In the lab, La2O3 (C-form, Ia-3) shows an optical gap of 5.6 eV (film, onset of strong absorption, UV absorption edge).
Q: What does HSEsol give for hexagonal lanthanum(III) oxide (space group P-3m1)?
A: The calculated min. direct gap is 5.408 eV.

Task: estimate the PBE+D3(BJ) result for MgCu2 (space group I4/mmm) (uniaxial [100] strain of -1.5%) (remark: doubtful).
Answer: strain energy -0.668 meV atom⁻¹

Q: What does PET-OMat-S (machine-learned potential) give for InBBi2 (space group R3m)?
A: The mean atomic volume is 28.3 Å³ per atom.

Task: estimate the DFT (PBE) result for SnSi4Ge5 (space group Cm) (+1.5% uniaxial strain along [010], other dimensions held).
Answer: calculated band-gap energy 0.37 eV

Task: estimate the AM05 result for K2InBiI6 (space group Fm-3m) (pressure: 3 GPa).
Answer: calculated band-gap energy 0.00 eV

Q: What does PET-OMAD-S+D3(BJ) (machine-learned potential) give for AlB5N5P (space group P3m1) (pressure: 8 GPa)?
A: The mean atomic volume is 7.9 Å³ per atom.

Q: What does rev-vdW-DF2 give for iron monosulfide (FeS) (space group P4/nmm) (remark: doubtful)?
A: The energy per atom referenced to the P63/mmc structure is -179.3 meV atom⁻¹.

Q: What does PET-OMAD-S (machine-learned potential) give for YInAl2As4 (space group P4/mmm) (remark: without LO-TO splitting)?
A: The highest phonon wavenumber at q = 0 (without LO–TO splitting) is 233 cm-1.

Q: What does PET-OMat-S (machine-learned potential) give for In3Al2BN6 (space group P31m)?
A: The bulk elastic modulus is 160 GPa.

Task: estimate the HSE06@PBE result for SnSi5C6 (space group P3m1).
Answer: calculated band-gap energy 1.60 eV

Q: What does DFT-LDA give for SrSeS (space group Cc) (lattice parameters set to BaSeS values)?
A: The calculated band-gap energy is 0.77 eV.

Task: estimate the LDA (VWN) result for NiCuAl (space group I4mm).
Answer: D(E) averaged from about 0.2 eV below to about 0.2 eV above E_F 0.439 states/eV per atom and mean Fermi velocity ⟨v_F⟩ 6.645 10⁵ m/s

Q: What does DFT-LDA give for NbP (space group P63/mmc) (remark: doubtful: it includes the strain energy of another functional's geometry)?
A: The energy per atom referenced to the I41md structure is 522.1 meV atom⁻¹.

Task: estimate the DFT (PBEsol) result for Nb4C3N (space group Pm-3m).
Answer: formation energy from the elements -0.80 eV per atom

Q: What does MS2 give for ScAlP2 (space group P3m1) (lattice parameters set to GaAlP2 values)?
A: The hole effective mass m_h* harmonically averaged over directions is 1.729 mₑ.

Task: estimate the r2SCAN+D3(BJ) result for ordered Sr0.5Ca0.5TiO3 (space group I-42m) ([100], [001] shear strain component = +1.5%).
Answer: strain energy -0.092 meV atom⁻¹ and τ_shear 1.398 GPa

Task: estimate the DFT (PBE) result for CuAl3 (space group I4/mmm).
Answer: density 3.934 g/cc, average distance from each atom to its closest neighbor 2.783 Å, lattice parameter along the a axis 3.937 Å, unit-cell parameter c 7.872 Å and mean distance between the copper site and the 12 closest atoms 2.783 Å

Q: What does MACE-MPA-0 (machine-learned potential) give for BaPd2P2 (space group P4/mmm)?
A: The mean atomic volume is 21.2 Å³ per atom.

Q: What does DFT (PBE) give for ordered ZnS0.5Se0.5 (space group P3m1) ((0001) in-plane biaxial strain of -3%)?
A: The mean atomic volume is 21.0 Å³ per atom.

Task: estimate the SevenNet-l3i5 (machine-learned potential) result for 8H-zinc(II) sulfide (space group P63mc) ((0001) in-plane biaxial strain of -2%).
Answer: strain energy 7.231 meV atom⁻¹ and ⟨σ_∥⟩ (tension positive) -2.943 GPa

Measurements on Ta2O5 (phase not stated) find a band gap of 3.9 eV.
Task: estimate the PBEsol0 result for tantalum(V) oxide (Ta2O5) (space group Cmmm) (initial space group Cmmm).
Answer: calculated band-gap energy 4.30 eV

Q: What does DFT (PBEsol) give for Al8BC5 (space group R-3m)?
A: The mean atomic volume is 11.8 Å³ per atom.

In experiments on CuGaSe2 (I-42d), the volume is 21.76 Å³/atom (293 K, diffraction).
Task: estimate the DFT (PBE) result for chalcopyrite CGSe.
Answer: mean atomic volume 23.5 Å³ per atom

Q: What does HSE06+D3(BJ) give for TiSiN2O (space group Cc) ((001) in-plane biaxial strain of +2.4%)?
A: The calculated min. direct gap is 3.657 eV.

Q: What does PET-MAD-S 1.6 (machine-learned potential) give for PbZnSSe (space group P3m1) (remark: without LO-TO splitting)?
A: The highest phonon wavenumber at q = 0 (without LO–TO splitting) is 297 cm-1.

Q: What does DFT (PBE) give for PtPdAu2 (space group P2/m) (remark: doubtful: it includes the strain energy of another functional's geometry)?
A: The formation energy from the elements is 0.03 eV per atom.

In the lab, BP (F-43m) shows a smallest direct gap of 4.25 eV (film, photo- and electroreflectance).
Task: estimate the GW (G0W0 from PBE) result for zinc-blende boron monophosphide (space group F-43m) ((111) in-plane biaxial strain of -3%).
Answer: calculated min. direct gap 3.765 eV

Task: estimate the optB88-vdW result for stannic sulfide (SnS2) (space group Fd-3m).
Answer: energy per atom referenced to the P63mc structure 3.63 meV atom⁻¹

Q: What does DFT (PBE) give for aluminum orthotantalate (AlTaO4) (space group C2/c) (remark: doubtful: it includes the strain energy of another functional's geometry)?
A: The energy per atom referenced to the P-4m2 structure is -138.9 meV atom⁻¹.

Q: What does HSE06 hybrid DFT give for InAlAsSb (space group P3m1)?
A: The calculated band-gap energy is 0.70 eV.

Task: estimate the GFN1-xTB (tight binding) result for CSi9 (space group R3m).
Answer: mean atomic volume 19.8 Å³ per atom

Q: What does DFT (PBE) give for SbGa2N2As (space group I-4m2)?
A: The formation energy from the elements is 0.27 eV per atom.